Computed values

We ran LDA on Y2TeS in P63/mmc and found that its formation energy per atom is -1.94 eV/atom. We ran LDA on manganese iron arsenide (Mn$_2$FeAs) in F-43m and found that its formation energy per atom is -0.07 eV/atom. We ran r²SCAN on Mg$_3$S$_2$Se in R3m and found that its V/N is 23.8 Å^3/atom. We ran r2SCAN+rVV10 on ordered Ta$_{1.5}$Nb$_{0.5}$O$_5$ in Cm (+0.8% (001) biaxial strain) and found that its calculated band gap is 2.32 eV. We ran MACE-MPA-0 (machine-learned potential) on ordered Cd$_{0.4}$Zn$_{0.6}$S$_{0.2}$Se$_{0.8}$ in R3m (remark: without LO-TO splitting) and found that its ω$_{max}$(Γ) is 293 cm-1. We ran r²SCAN on L12 FePd$_3$ in Pm-3m (FM) and found that its V/N is 14.4 Å^3/atom. We ran vdW-DF2 on Y$_8$ON in C2 and found that its average DOS within approximately ±0.2 eV of the Fermi level is 1.277 states/eV per atom. When EuZnIn in Imm2 (+0.8% biaxial strain in the (001) plane) is calculated with GGA-PBEsol, the net magnetic moment μ is 2.33 μ_B/atom. Experiment gives unstrained EuZnIn (alloy, Imma) a saturation moment per atom of 2.333 μB (in a saturating field, 5 K, magnetisation). We ran GGA-PBEsol on platinum nickel germanide (Pt$_3$Ni$_3$Ge$_4$) in Cm (at a pressure of 10 GPa) and found that its average DOS within approximately ±0.2 eV of the Fermi level is 0.394 states/eV per atom. We ran r²SCAN on the Ir-Co-Ga compound IrCoGa$_2$ in P4/mmm and found that its unit-cell edge length a is 2.943 Å, its unit-cell parameter c is 5.908 Å, its theoretical density is 12.68 g/cm3 and its average nearest-neighbour interatomic distance is 2.521 Å. We ran GGA-PBEsol on Zn$_6$SnS$_3$Se$_4$ in Cm and found that its theoretical density is 4.272 g/cm3, its average nearest-neighbour interatomic distance is 2.351 Å, its unit-cell edge length a is 18.40 Å, its lattice constant b is 3.853 Å, its unit-cell parameter c is 10.35 Å and its β (conventional cell) is 102.0 degrees. We ran HSE06 on V (vanadium) in Im-3m (+2.25% [111] uniaxial strain) and found that its V/N is 13.0 Å^3/atom. Experimentally, unstrained V (Im-3m) has a volume of 13.82 Å³/atom (diffraction). When the Co-Al-Ni-Cu compound CoAl$_4$Ni$_2$Cu in P4mm is calculated with GGA-PBEsol, the S-wave velocity of the polycrystalline material is 3.579 km s⁻¹ and the Debye temperature Θ$_D$ from the average sound velocity is 521.2 K. When ordered In$_{0.125}$Ga$_{0.875}$Te$_{0.375}$Se$_{0.625}$ in P3m1 (-1.5% (0001) biaxial strain) is calculated with HSE06+D3, the calculated minimum direct band gap is 0.984 eV, the strain energy is 4.430 meV atom⁻¹ and the avg. in-plane stress (+ = tension) is -1.614 GPa. When Hf$_2$TiPd$_2$Ni$_2$P$_4$ in Pm (at a pressure of 8 GPa) is calculated with r²SCAN, the V/N is 14.4 Å^3/atom. We ran optB88-vdW on KNCO in R3m and found that its V/N is 19.5 Å^3/atom. We ran GGA-PBEsol on the Ru-Cu-Al compound Ru$_5$CuAl$_6$ in Cmmm and found that its formation energy per atom is -0.61 eV/atom. When rubidium lithium mercury selenide (RbLiHgSe$_2$) in I-4m2 is calculated with GGA-PBEsol, the softest optical mode frequency at q = 0 (negative if unstable) is 49.94 cm-1. When ordered Hf$_{0.5}$Zr$_{0.5}$I$_2$Cl in C2 (+1% (001) biaxial strain) is calculated with r2SCAN+D3(BJ) (remark: doubtful: the gap is so narrow that the bands may be crossed or inverted), the calculated band gap is 0.02 eV. When the Bi-Au-Sn compound Bi$_2$Au$_2$Sn in P3m1 is calculated with r²SCAN, the V/N is 26.6 Å^3/atom. We ran r²SCAN on ordered Hg$_{0.6}$Cd$_{0.4}$Te in R-3m (fixed Hg$_3$Zn$_2$Te$_5$ cell) and found that its calculated band gap is 0.00 eV. We ran PET-OMat-S (machine-learned potential) on vanadium cobalt palladium nitride (VCo$_2$PdN) in P4/mmm and found that its softest optical mode frequency at q = 0 (negative if unstable) is 32.75 cm-1. When the Li-V-Pt-Zn compound LiVPtZn in F-43m is calculated with HSE06, the calculated band gap is 0.82 eV. When σ-Ta$_2$Al in P4$_2$/mnm (-1.2% (001) biaxial strain) is calculated with SevenNet-0 (machine-learned potential), the V/N is 17.1 Å^3/atom.